Calculated properties

Q: What does r²SCAN give for Al2NP (R3m) (-4.5% biaxial strain in the (0001) plane)?
A: The unit-cell parameter a is 3.302 angstrom, the lattice parameter c is 17.72 angstrom, the mass per unit volume is 2.946 g/cc, the ⟨d$_{NN}$⟩ is 1.997 angstrom, the d$_{min}$(P–first shell) is 2.214 angstrom and the distance from phosphorus to the furthest atom in its first coordination sphere is 2.331 angstrom.

Q: What does r²SCAN give for m-zirconium dioxide (under 5 GPa)?
A: The unit-cell parameter a is 5.084 angstrom, the cell parameter along the b axis is 5.233 angstrom, the lattice parameter c is 5.218 angstrom, the mass per unit volume is 5.962 g/cc, the ⟨d$_{NN}$⟩ is 2.073 angstrom and the d$_{min}$(O–first shell) is 2.043 angstrom.
Experiment gives ZrO2 (P21/c) a = 5.148, b = 5.203, c = 5.316 Å (on the paper's own axes). Experiment gives ZrO2 (α, P21/c) at ambient pressure a density of 5.68 g/cm³.

Q: What does PBEsol give for W$_2$BiCuO$_8$ (#1) ((001) biaxial strain, ε = +0.5%)?
A: The unit-cell parameter a is 5.034 angstrom, the cell parameter along the b axis is 6.052 angstrom, the lattice parameter c is 6.142 angstrom, the mass per unit volume is 7.987 g/cc, the ⟨d$_{NN}$⟩ is 1.874 angstrom and the d$_{min}$(Cu–first shell) is 1.834 angstrom.
In experiments on W2BiCuO8 (P1), a = 6.074, b = 6.083, c = 5.006 Å (crystal structure determination, on the paper's own axes).

Task: estimate the HSE06+D3 result for Hf$_2$S$_3$Se (#6) ((100) biaxial strain, ε = -2.25%).
Answer: unit-cell parameter a 6.167 angstrom, cell parameter along the b axis 3.564 angstrom, lattice parameter c 6.167 angstrom, mass per unit volume 6.519 g/cc, ⟨d$_{NN}$⟩ 2.532 angstrom and d$_{min}$(Hf–first shell) 2.508 angstrom